DFT results

* intermetallic Sr<sub>4</sub>Pd<sub>3</sub>Au (Pmm2): r²SCAN zz component of the Au electric-field-gradient tensor in its principal axis system 21.2 ×10²¹ V/m², asymmetry parameter η of the Au EFG tensor 0.26, Au NQCC (absolute value) 281 MHz, Au NQR frequency ν<sub>NQR</sub> (highest line) 142 MHz
* intermetallic VPd<sub>7</sub> (I4/mmm): r2SCAN + SOC MAE per unit volume 0.14 MJ/m³, magnetic anisotropy energy (MAE) 0.11 meV per magnetic atom
* pyrophanite (manganese metatitanate): r²SCAN AFM–PM transition temperature T<sub>N</sub> 73 K, mean-field critical temperature 142 K, θ<sub>CW</sub> -190 K, magnon bandwidth W 14 meV, max. magnon speed 5.1 km s⁻¹, minimum spin-wave velocity 2.3 km s⁻¹; vs measured: Néel temperature 62.5 K, Curie-Weiss temperature -219 K (I, magnetic susceptibility), highest magnon energy 10.7 meV (at 2 K, by inelastic neutron scattering)
* Ba<sub>2</sub>AuGeSi<sub>2</sub> (Fmmm): r²SCAN asymmetry parameter η of the Si EFG tensor 0.28
* lead titanium oxide (PbTi<sub>3</sub>O<sub>7</sub>) (P2<sub>1</sub>/m), point defect Mn<sub>Ti</sub>, 2e (0.55, 0.25, 0.9), under optimal growth conditions for forming this defect: r2SCAN with HSE06 band edges (remark: further charges may be stable) ΔE<sub>f</sub>(q = 0) with the Fermi energy at the VBM 0.25 eV
* Sr<sub>2</sub>Zn<sub>2</sub>O<sub>2</sub>SeS (P3m1), point defect V<sub>Sr</sub>, Wyck. 1b, frac. coords. 1/3 2/3 0.49: DD-RSH-CAM (remark: further charges may be stable) trap level E<sub>t</sub> − E<sub>v</sub> (4+/-) 1.48 eV, trap depth E<sub>c</sub> − E<sub>t</sub> (4+/-) 2.52 eV, trap level E<sub>t</sub> − E<sub>v</sub> (-/2-) 1.52 eV, trap depth E<sub>c</sub> − E<sub>t</sub> (-/2-) 2.47 eV
* intermetallic Rb<sub>5</sub>InPb<sub>8</sub> (R-3m): HSE06 + SOC intrinsic thermopower at 900 K -29 uV/K
* a-N<sub>19</sub>Ti<sub>55</sub>Y<sub>12</sub>Zr<sub>14</sub>: r²SCAN (remark: a learned potential made the glass; the density missed its lab check) Young's modulus of elasticity 92.805 GPa, mean coordination by solid-angle shells 11.083, mean bond length by solid-angle shells 2.883 Å
* francium osmium oxide (Fr<sub>5</sub>OsO<sub>6</sub>) (C2/m): r²SCAN zz component of the Os electric-field-gradient tensor in its principal axis system 14.2 ×10²¹ V/m², asymmetry parameter η of the Os EFG tensor 0.50, Os NQCC (absolute value) 294 MHz, Os NQR frequency ν<sub>NQR</sub> (highest line) 153 MHz
* rhombohedral lanthanum gallium oxide (R-3c): r²SCAN polaron effective mass m<sub>p</sub>* (holes) 4.4 m_0
* YScGe (P-62m): r²SCAN quadratic spin-wave dispersion coefficient 757 meV Å², exchange stiffness A 8.7 pJ/m
* antifluorite dilithium oxide, point defect N<sub>O</sub>, in the growth regime where the defect forms most readily: r2SCAN with HSE06 band edges ΔE<sub>f</sub>(q = +3) with the Fermi energy at the VBM 0.16 eV, ΔE<sub>f</sub>(q = +2) with the Fermi energy at the VBM 0.18 eV, ΔE<sub>f</sub>(q = +1) with the Fermi energy at the VBM 0.23 eV
* intermetallic MnPdCuAu (I-4m2), 197Au Mössbauer spectroscopy: r²SCAN QS(Au) 1.09 mm/s, zz component of the Au electric-field-gradient tensor in its principal axis system 10.3 ×10²¹ V/m², asymmetry parameter η of the Au EFG tensor 0.00
* manganese arsenide (Mn<sub>4</sub>As<sub>3</sub>) (C2/m): r²SCAN total DOS at the Fermi energy 0.37 per eV per atom, bare linear specific-heat coefficient γ<sub>b</sub> 6.09 mJ/(mol K²)
* Mo<sub>64</sub>Nb<sub>36</sub> metallic glass: r²SCAN (remark: a learned potential made the glass; the density missed its lab check) Young's modulus of elasticity 113.587 GPa
* Ba<sub>3</sub>SrN<sub>2</sub>F<sub>2</sub> (Cm): r²SCAN root mean square displacement (RMSD) of Ba along the crystallographic a axis at 298 K 0.100 Å, root mean square displacement (RMSD) of Ba along the crystallographic b axis at 298 K 0.104 Å, u<sub>rms</sub>,∥c(Ba, 298 K) 0.109 Å, root mean square displacement (RMSD) of Sr along the crystallographic a axis at 298 K 0.096 Å, root mean square displacement (RMSD) of Sr along the crystallographic b axis at 298 K 0.100 Å, u<sub>rms</sub>,∥c(Sr, 298 K) 0.097 Å
* ScZrAu2 (P4/mmm), 197Au Mössbauer spectrum: r²SCAN QS(Au) -1.00 mm/s, zz component of the Au electric-field-gradient tensor in its principal axis system -9.40 ×10²¹ V/m², asymmetry parameter η of the Au EFG tensor 0.00
* lithium bismuth neptunium sulfide (Li<sub>3</sub>Bi<sub>3</sub>NpS<sub>8</sub>) (R-3m): r²SCAN E<sub>form</sub> -1.1 eV per atom
* intermetallic LaYCoCu (Amm2): r2SCAN + SOC MAE per unit volume 0.13 MJ/m³, magnetic anisotropy energy (MAE) 0.076 meV per magnetic atom
* La2MnGe4 (Amm2): r²SCAN stiffness coefficient c<sub>12</sub> 28.1 GPa
* intermetallic La<sub>8</sub>FePd<sub>2</sub> (C2/m): r²SCAN mean Bader effective charge Q<sub>B</sub> of La 0.59 e, mean Bader effective charge Q<sub>B</sub> of Fe -1.52 e, mean Bader effective charge Q<sub>B</sub> of Pd -1.62 e
* intermetallic BaSr<sub>5</sub> (C2/m): r²SCAN cohesive energy 1.86 eV per atom, total DOS at the Fermi energy 0.32 per eV per atom, bare linear specific-heat coefficient γ<sub>b</sub> 4.44 mJ/(mol K²), density 2.74 g/cm^3
* intermetallic Fe<sub>8</sub>Co (I4/mmm): r2SCAN + SOC MAE per unit volume 0.052 MJ/m³, magnetic anisotropy energy (MAE) 0.0038 meV per magnetic atom
* potassium copper arsenide (K<sub>3</sub>Cu<sub>3</sub>As<sub>2</sub>) (R-3m), mobile holes (h⁺): HSE06 + SOC S (300 K, doping 1e+18 cm⁻³) 669 uV/K, S (300 K, doping 1e+19 cm⁻³) 471 uV/K, S (300 K, doping 1e+20 cm⁻³) 276 uV/K, S (300 K, doping 1e+21 cm⁻³) 101 uV/K
* YAsTe (Pnma), n-type conduction: HSE06 + SOC S (300 K, doping 1e+18 cm⁻³) -6 uV/K, S (300 K, doping 1e+19 cm⁻³) -6 uV/K
* lithium tin sulfide (Li<sub>2</sub>SnS<sub>3</sub>) (C2/c): r2SCAN + SOC undoped electrical conductivity over relaxation time along the second principal axis at 900 K 0.00020 ×10¹⁸ per Ω m s, undoped electrical conductivity over relaxation time along the third principal axis at 900 K 0.00017 ×10¹⁸ per Ω m s
* bismuth chromium iridium oxide (BiCrIrO<sub>6</sub>) (P4<sub>2</sub>nm): r2SCAN+U zz component of the Ir electric-field-gradient tensor in its principal axis system -22.5 ×10²¹ V/m², asymmetry parameter η of the Ir EFG tensor 0.88, Ir NQCC (absolute value) 444 MHz, Ir NQR frequency ν<sub>NQR</sub> (highest line) 249 MHz
* barium gold arsenide (Ba<sub>6</sub>AuAs<sub>2</sub>) (C2/m): r2SCAN+rVV10 zz component of the Au electric-field-gradient tensor in its principal axis system 20.4 ×10²¹ V/m², asymmetry parameter η of the Au EFG tensor 0.31, Au NQCC (absolute value) 270 MHz, Au NQR frequency ν<sub>NQR</sub> (highest line) 137 MHz, asymmetry parameter η of the As EFG tensor 0.11
* FePd (P4/nmm): r2SCAN + SOC m<sub>orb</sub>(Fe) for M ∥ c 0.056 μB, m<sub>orb</sub>(Pd) for M ∥ c 0.034 μB, Fe orbital moment for magnetization along the a axis 0.040 μB
* La<sub>6</sub>GeN<sub>4</sub> (Cmcm): r²SCAN atomic volume 22 Å3/atom
* Gd<sub>0.875</sub>Y<sub>0.125</sub>TaO<sub>4</sub> (C2/c), randomly mixed alloy: r²SCAN total spin moment per atom 0.00 μ_B/atom
* a-O<sub>0.7143</sub>Ta<sub>0.2857</sub>, point defect Ag<sub>i</sub>: HSE06 (remark: this method failed its lab check; a learned potential made the glass; the carrier often lies away from the defect) site-to-site spread (1σ) of the (+3/+2) transition level above the valence band maximum 0.53 eV, site-to-site spread (1σ) of the (+3/+1) transition level above the valence band maximum 0.24 eV